| Compound | Space group | System | Method | Result | observed |
|---|---|---|---|---|---|
| tetragonal K₂TaBiS₆ | #123 | - | SevenNet-0 (machine-learned potential) | stiffness matrix element C44 10.05 GPa | - |
| NaAuCl2 | P4/mmm | - | PET-OMat-S (machine-learned potential) | stiffness matrix element C44 7.75 GPa; Poisson's ratio (Hill) 0.437; longitudinal acoustic velocity (polycrystalline average) 2.789 km s⁻¹; transverse sound velocity v_t of the polycrystalline aggregate 0.936 km s⁻¹; θ_D from elastic constants 112.5 K | - |
| tetragonal CdHgS₂ | #123 | in the unit cell of MgHgS₂ | PET-MAD-S 1.6 (machine-learned potential) | stiffness matrix element C44 29.98 GPa | - |
| hexagonal Be₂InN₂Cl | #187 | - | SevenNet-l3i5+D3(BJ) (machine-learned potential) | stiffness matrix element C44 34.27 GPa; Poisson's ratio (Hill) 0.326; longitudinal acoustic velocity (polycrystalline average) 7.633 km s⁻¹; transverse sound velocity v_t of the polycrystalline aggregate 3.876 km s⁻¹; θ_D from elastic constants 583.8 K | - |
| cubic Ti₃Ag | #221 | - | PBEsol | stiffness matrix element C44 16.99 GPa; Poisson's ratio (Hill) 0.427; longitudinal acoustic velocity (polycrystalline average) 4.886 km s⁻¹; transverse sound velocity v_t of the polycrystalline aggregate 1.742 km s⁻¹; θ_D from elastic constants 231.7 K | - |
| tetragonal K₂LiBiCl₆ | #123 | - | PBE | stiffness matrix element C44 -4.77 GPa | - |
| tetragonal Ba₂BiNbO₆ | #123 | - | MACE-MPA-0 (machine-learned potential) | stiffness matrix element C44 30.88 GPa | - |
| hexagonal WO₃ | #191 | - | r²SCAN | stiffness matrix element C44 64.22 GPa; Poisson's ratio (Hill) 0.241; longitudinal acoustic velocity (polycrystalline average) 7.453 km s⁻¹; transverse sound velocity v_t of the polycrystalline aggregate 4.354 km s⁻¹; θ_D from elastic constants 583.4 K | WO3 (phase not stated): Debye temperature 380 K (1 to 55 K, calorimetric, heat capacity) |
| tetragonal InAl₂As₃ | #119 | - | PET-OMAD-S (machine-learned potential) | stiffness matrix element C44 39.86 GPa; Poisson's ratio (Hill) 0.291; empirically estimated Vickers hardness 4.580 GPa; longitudinal acoustic velocity (polycrystalline average) 4.819 km s⁻¹; transverse sound velocity v_t of the polycrystalline aggregate 2.615 km s⁻¹; θ_D from elastic constants 298.8 K | - |
| tetragonal NiCdZn₂ | #123 | - | PET-OMat-S (machine-learned potential) | stiffness matrix element C44 30.44 GPa; Poisson's ratio (Hill) 0.368; longitudinal acoustic velocity (polycrystalline average) 3.663 km s⁻¹; transverse sound velocity v_t of the polycrystalline aggregate 1.673 km s⁻¹; θ_D from elastic constants 226.1 K | - |
| wurtzite AlAs | - | - | PET-OMat-S (machine-learned potential) | stiffness matrix element C44 34.45 GPa; Poisson's ratio (Hill) 0.249; empirically estimated Vickers hardness 6.098 GPa; longitudinal acoustic velocity (polycrystalline average) 5.800 km s⁻¹; transverse sound velocity v_t of the polycrystalline aggregate 3.353 km s⁻¹; θ_D from elastic constants 386.6 K | AlAs (F-43m): longitudinal speed of sound 5.7 km/s (approximate, derived from GaAs/AlAs superlattice line frequencies with elastic model, along growth axis, Raman folded acoustic phonons); AlAs (cubic, F-43m): Debye temperature 417 K (300 K); AlAs (zincblende, F-43m): Poisson's ratio 0.3, Vickers hardness 5 GPa |
| tetragonal InB₂P₂As | #119 | - | PBEsol | stiffness matrix element C44 83.49 GPa | - |
| Zr2CuZnSi4 | P-4m2 | - | PET-OMAD-S (machine-learned potential) | stiffness matrix element C44 106.4 GPa | - |
| hexagonal Pt₆Ge₂Si | #174 | - | MACE-MPA-0 (machine-learned potential) | stiffness matrix element C44 42.47 GPa; Poisson's ratio (Hill) 0.446; longitudinal acoustic velocity (polycrystalline average) 3.698 km s⁻¹; transverse sound velocity v_t of the polycrystalline aggregate 1.159 km s⁻¹; θ_D from elastic constants 157.7 K | - |
| ZnGeN2 | R3m | - | PET-MAD-S 1.6+D3(BJ) (machine-learned potential) | stiffness matrix element C44 79.08 GPa; Poisson's ratio (Hill) 0.271; longitudinal acoustic velocity (polycrystalline average) 6.862 km s⁻¹; transverse sound velocity v_t of the polycrystalline aggregate 3.848 km s⁻¹; θ_D from elastic constants 566.7 K | - |
| CoNi3Si2 | P-3m1 | - | PET-OMat-S (machine-learned potential) | stiffness matrix element C44 60.53 GPa | - |
| tetragonal ZrTaC₂ | #123 | - | MACE-MPA-0 (machine-learned potential) | stiffness matrix element C44 204.7 GPa; Poisson's ratio (Hill) 0.228; longitudinal acoustic velocity (polycrystalline average) 7.795 km s⁻¹; transverse sound velocity v_t of the polycrystalline aggregate 4.628 km s⁻¹; θ_D from elastic constants 665.5 K | - |
| hexagonal HgZnS₂ | #186 | in the unit cell of HgZnSe₂ | PBEsol | stiffness matrix element C44 20.55 GPa; Poisson's ratio (Hill) 0.227; longitudinal acoustic velocity (polycrystalline average) 3.376 km s⁻¹; transverse sound velocity v_t of the polycrystalline aggregate 2.006 km s⁻¹; θ_D from elastic constants 224.5 K | - |
| rock-salt TiN | Fm-3m | - | LDA | stiffness matrix element C44 180.0 GPa; Poisson's ratio (Hill) 0.228; longitudinal acoustic velocity (polycrystalline average) 10.46 km s⁻¹; transverse sound velocity v_t of the polycrystalline aggregate 6.206 km s⁻¹; θ_D from elastic constants 978.3 K | C44 163 GPa (cubic), Poisson's ratio 0.25, longitudinal speed of sound 9.4 km/s (Brillouin scattering), transverse speed of sound 5.72 km/s (Brillouin scattering), Debye temperature 636 K (B1, calorimetric, computed per mole of metal atoms, not per mole of all atoms, low-temperature specific heat) |
| hexagonal K₆HgTe₄ | #186 | - | PET-MAD-S 1.6 (machine-learned potential) | stiffness matrix element C44 7.94 GPa; Poisson's ratio (Hill) 0.304; longitudinal acoustic velocity (polycrystalline average) 2.607 km s⁻¹; transverse sound velocity v_t of the polycrystalline aggregate 1.384 km s⁻¹; θ_D from elastic constants 134.4 K | - |
| trigonal InAl₂P₃ | #156 | - | GFN1-xTB (tight binding) | stiffness matrix element C44 27.35 GPa | - |
| trigonal Cs₂SnF₆ | #164 | - | CHGNet 0.3.0 (machine-learned potential) | stiffness matrix element C44 6.75 GPa; Poisson's ratio (Hill) 0.338; longitudinal acoustic velocity (polycrystalline average) 2.599 km s⁻¹; transverse sound velocity v_t of the polycrystalline aggregate 1.287 km s⁻¹; θ_D from elastic constants 155.7 K | - |
| cubic NbGe | #225 | - | LDA | stiffness matrix element C44 25.31 GPa; Poisson's ratio (Hill) 0.334; longitudinal acoustic velocity (polycrystalline average) 5.541 km s⁻¹; transverse sound velocity v_t of the polycrystalline aggregate 2.766 km s⁻¹; θ_D from elastic constants 358.4 K | - |
| trigonal InGaSb₂ | #156 | - | PET-OMAD-S (machine-learned potential) | stiffness matrix element C44 18.67 GPa; Poisson's ratio (Hill) 0.292; empirically estimated Vickers hardness 3.202 GPa; longitudinal acoustic velocity (polycrystalline average) 3.577 km s⁻¹; transverse sound velocity v_t of the polycrystalline aggregate 1.940 km s⁻¹; θ_D from elastic constants 204.0 K | - |
| rhombohedral Li₂SbNbO₆ | #148 | - | MACE-MPA-0+D3(BJ) (machine-learned potential) | stiffness matrix element C44 106.3 GPa; Poisson's ratio (Hill) 0.229; longitudinal acoustic velocity (polycrystalline average) 7.278 km s⁻¹; transverse sound velocity v_t of the polycrystalline aggregate 4.314 km s⁻¹; θ_D from elastic constants 645.1 K | - |
| trigonal CaZn₃O₄ | #156 | - | MACE-MPA-0 (machine-learned potential) | stiffness matrix element C44 12.49 GPa; Poisson's ratio (Hill) 0.398 | - |
| MoN2 | P63/mmc | - | PET-OMAD-S (machine-learned potential) | stiffness matrix element C44 199.5 GPa; Poisson's ratio (Hill) 0.256; longitudinal acoustic velocity (polycrystalline average) 8.768 km s⁻¹; transverse sound velocity v_t of the polycrystalline aggregate 5.021 km s⁻¹; θ_D from elastic constants 789.8 K | - |
| rhombohedral TaWMo₃Cu | #160 | - | MACE-MPA-0 (machine-learned potential) | stiffness matrix element C44 69.42 GPa | - |
| trigonal Ti₂NbN₃ | #164 | - | PET-OMat-S (machine-learned potential) | stiffness matrix element C44 168.7 GPa | - |
| face-centered cubic Rh | - | - | LDA | stiffness matrix element C44 223.2 GPa; Poisson's ratio (Hill) 0.258; longitudinal acoustic velocity (polycrystalline average) 6.612 km s⁻¹; transverse sound velocity v_t of the polycrystalline aggregate 3.778 km s⁻¹; θ_D from elastic constants 528.1 K | C44 184 GPa (single crystal), Poisson's ratio 0.26 (fcc, 293 K), longitudinal speed of sound 6.194 km/s (298 K), transverse speed of sound 3470 m/s, Debye temperature 480 K (compiled low-temperature limit) |
| tetragonal In₂PSb | #115 | - | LDA | stiffness matrix element C44 33.02 GPa | - |
| fluorite-type PtSn2 | Fm-3m | - | r²SCAN | stiffness matrix element C44 24.43 GPa; Poisson's ratio (Hill) 0.379; longitudinal acoustic velocity (polycrystalline average) 3.671 km s⁻¹ | - |